Computed values

At the BLYP level, face-centered cubic aluminum shows a length of lattice vector a of 4.113 Å. Experiment gives Al (Fm-3m) a = 4.04 Å (fcc, 298 K).
According to revTPSS, Ruddlesden-Popper Ba₃Zr₂S₇ in P4₂/mnm has a length of lattice vector a of 7.116 Å and a c-axis lattice parameter of 25.392 Å. In the lab, it shows a = 7.071, c = 25.418 Å (n=2 Ruddlesden-Popper, tetragonal, single crystal, 100 K, single-crystal X-ray diffraction).
According to B3LYP, alpha-lithium zinc phosphate has a length of lattice vector a of 17.442 Å, a unit cell dimension b of 9.841 Å, a c-axis lattice parameter of 17.307 Å and a crystallographic angle β of 111.07 degrees.
At the r²SCAN0 level, wurtzite gallium nitride shows a length of lattice vector a of 3.166 Å and a c-axis lattice parameter of 5.147 Å. In experiments on it, a = 3.19 Å (300 K).
According to PBE+D3, BaEr₂ZnO₅ in Pnma has a length of lattice vector a of 12.236 Å, a unit cell dimension b of 5.671 Å and a c-axis lattice parameter of 7.017 Å. Experimentally, it has a = 12.298, b = 5.694, c = 7.045 Å (diffraction, on the paper's own axes).
At the optB88-vdW level, neodymium scandate in Pnma shows a length of lattice vector a of 5.818 Å, a unit cell dimension b of 8.031 Å and a c-axis lattice parameter of 5.590 Å. As measured, it has a = 5.776, b = 8.003, c = 5.576 Å (orthorhombic perovskite, Pnma setting, powder X-ray diffraction, on the paper's own axes).
At the optB88-vdW level, LaAu in Pnma shows a length of lattice vector a of 7.573 Å, a unit cell dimension b of 4.889 Å and a c-axis lattice parameter of 5.969 Å. In the lab, it shows a = 7.605 Å (single crystal, 295 K, single-crystal X-ray diffraction, on the paper's own axes).
At the r²SCAN+D4 level, Na₂CdGe₂S₆ in Cc shows a length of lattice vector a of 7.263 Å, a unit cell dimension b of 12.633 Å, a c-axis lattice parameter of 11.588 Å and a crystallographic angle β of 98.64 degrees.
At the vdW-DF2 level, α-cesium lead chloride shows a length of lattice vector a of 5.796 Å. Measurements on it find a = 5.605 Å (perovskite, high-temperature form, above 47 C).
According to r²SCAN+D4, EuMnO3 in Pnma has a length of lattice vector a of 5.407 Å, a unit cell dimension b of 7.663 Å and a c-axis lattice parameter of 5.392 Å. As measured, it has a = 5.866, b = 7.448, c = 5.34 Å (diffraction, on the paper's own axes).
According to revPBE+D3, potassium peroxide in Cmce has a length of lattice vector a of 6.814 Å, a unit cell dimension b of 7.006 Å and a c-axis lattice parameter of 6.475 Å. In the lab, it shows a = 6.736, b = 7.001, c = 6.479 Å (diffraction, on the paper's own axes).
According to BLYP, A15 Nb₃Ir has a length of lattice vector a of 5.232 Å. In experiments on it, a = 5.131 Å (A15, 298 K).
At the RPBE level, SiS2-type beryllium bromide (remark: it relaxed far from the starting structure) shows a length of lattice vector a of 7.052 Å, a unit cell dimension b of 12.778 Å and a c-axis lattice parameter of 5.655 Å. As measured, BeBr2 (Ibam) has a = 5.569, b = 10.405, c = 5.543 Å (diffraction, on the paper's own axes).
According to LAK, colquiriite LiCAF has a length of lattice vector a of 4.984 Å and a c-axis lattice parameter of 9.641 Å. Experimentally, it has a = 5, c = 9.65 Å (single crystal).
At the HSE06+D3 level, rock salt potassium hydride shows a length of lattice vector a of 5.513 Å. Experiment gives it a = 5.71 Å (powder, 300 K).
At the optB88-vdW level, manganese phosphorus trisulfide in C2/m shows a length of lattice vector a of 6.048 Å, a unit cell dimension b of 10.486 Å, a c-axis lattice parameter of 6.770 Å and a crystallographic angle β of 107.17 degrees. As measured, it has a = 6.077, b = 10.524, c = 6.796 Å (on the paper's own axes).
At the vdW-DF2 level, HgCdSBr in Cmmm shows a length of lattice vector a of 9.952 Å, a unit cell dimension b of 17.951 Å and a c-axis lattice parameter of 5.670 Å.
According to BEEF-vdW, Zr₂Co in I4/mcm has a length of lattice vector a of 6.342 Å and a c-axis lattice parameter of 5.532 Å. When it is measured, a = 6.366, c = 5.477 Å (tetragonal, X-ray diffraction).
At the r²SCANh level, Bi₁₂GeO₂₀ in I23 shows a length of lattice vector a of 10.170 Å. As measured, Bi12GeO20 (I23) has a = 10.146 Å (cubic, 298 K).
At the MS2 level, gamma-germanium nitride in Fd3̄m shows a length of lattice vector a of 8.194 Å. In experiments on it, a = 8.213 Å (powder, X-ray diffraction).
According to DFT-LDA, orthorhombic copper monotelluride has a length of lattice vector a of 3.179 Å, a unit cell dimension b of 3.886 Å and a c-axis lattice parameter of 6.857 Å. As measured, it has a = 3.155, b = 4.092, c = 6.956 Å (diffraction, on the paper's own axes).
According to r²SCAN+rVV10, lutetium monosilicide in Cmcm has a length of lattice vector a of 4.122 Å, a unit cell dimension b of 10.200 Å and a c-axis lattice parameter of 3.740 Å. As measured, it has a = 4.15, c = 3.75 Å (on the paper's own axes).
At the r²SCAN-L level, epsilon-tellurium tetraiodide shows a length of lattice vector a of 17.340 Å and a c-axis lattice parameter of 12.080 Å. Experiment gives it a = 16.12, c = 11.2 Å (tetragonal, X-ray diffraction).
According to r²SCAN0, fluorite-type lanthanum dihydride in Fm3̄m has a length of lattice vector a of 5.666 Å. When it is measured, a = 5.667 Å (fluorite, X-ray diffraction).
At the HSE06+D3 level, pyrite-type silicon diarsenide in Pa3̄ shows a length of lattice vector a of 5.928 Å. As measured, SiAs2 (Pa-3) has a = 6.023 Å (diffraction).
According to B3LYP, chromium(II) chloride in Pnnm has a length of lattice vector a of 6.717 Å, a unit cell dimension b of 7.206 Å and a c-axis lattice parameter of 3.492 Å. In the lab, it shows a = 6.624, b = 5.974, c = 3.488 Å (X-ray powder diffraction, on the paper's own axes).
At the vdW-DF-cx level, ErPt2 in Fd-3m shows a length of lattice vector a of 7.568 Å. Measurements on it find a = 7.575 Å (diffraction).
According to OFR2, sulvanite Cu3VS4 in P-43m has a length of lattice vector a of 5.334 Å. Experiment gives it a = 5.37 Å (cubic, primitive cell).
At the revTPSS level, ReO3-type scandium fluoride shows a length of lattice vector a of 4.053 Å. As measured, it has a = 4.01 Å (cubic, A-site-vacant perovskite).
At the vdW-DF2 level, perovskite YTiO₃ shows a length of lattice vector a of 5.795 Å, a unit cell dimension b of 7.801 Å and a c-axis lattice parameter of 5.424 Å. Experimentally, it has a = 5.672 Å (295 K, X-ray diffraction, on the paper's own axes).
At the OFR2 level, B2 nitinol shows a length of lattice vector a of 2.976 Å. In experiments on it, a = 3.013 Å (CsCl type (B2)).
At the GGA-PBE level, orthorhombic dimolybdenum carbide shows a length of lattice vector a of 4.744 Å, a unit cell dimension b of 6.061 Å and a c-axis lattice parameter of 5.222 Å. Measurements on it find a = 4.737, b = 6.032, c = 5.202 Å (powder XRD, on the paper's own axes).